Computed values

Calculations on chalcopyrite cadmium tin arsenide with HSE06 hybrid DFT yield a calculated width of the largest electronic gap close to EF of 0.233 eV and a calculated energy gap between occupied and unoccupied states of 0.233 eV. Measurements on CdSnAs2 (I-42d) find a band gap of 0.26 eV (chalcopyrite).
With r²SCAN+D3(BJ), we obtain for the Zn_Bi defect in tetradymite-type Bi2Se2Te (1 in 14) a calculated width of the largest electronic gap close to EF of 1.191 eV and a calculated energy gap between occupied and unoccupied states of 0.000 eV. In experiments on undoped Bi2Se2Te (alloy, R-3m), the band gap is 0.25 eV (ARPES at 10-80 K).
Calculations on PdTl2Br2Cl4 (I4/mmm) with MN12-L yield a calculated width of the largest electronic gap close to EF of 1.005 eV and a calculated energy gap between occupied and unoccupied states of 1.005 eV.
With HSE06 hybrid DFT, we obtain for monocalcium aluminate (P21/m) a calculated width of the largest electronic gap close to EF of 6.920 eV and a calculated energy gap between occupied and unoccupied states of 6.920 eV.
Calculations on a neutral O interstitial in In2GaP3 (Pmn21) (24-atom cell) with HSE12 yield a calculated width of the largest electronic gap close to EF of 1.933 eV and a calculated energy gap between occupied and unoccupied states of 1.933 eV.
Calculations on InZn2PN4 (Pmn21) with HSE06 hybrid DFT yield a calculated width of the largest electronic gap close to EF of 2.849 eV and a calculated energy gap between occupied and unoccupied states of 2.849 eV.
With PBEsol+D3(BJ), we obtain for the Ga_Ge defect (6-fold site) in Al6Ge5 (aluminum germanide) (R-3c) (1 in 30) a calculated width of the largest electronic gap close to EF of 0.221 eV and a calculated energy gap between occupied and unoccupied states of 0.000 eV.
Calculations on the Sb_Cd defect (next to 3 S and 1 Se) in Cd3Mg3S2Se4 (P3m1) (1 in 12) with DD-r²SCANH (remark: doubtful) yield a calculated width of the largest electronic gap close to EF of 1.698 eV.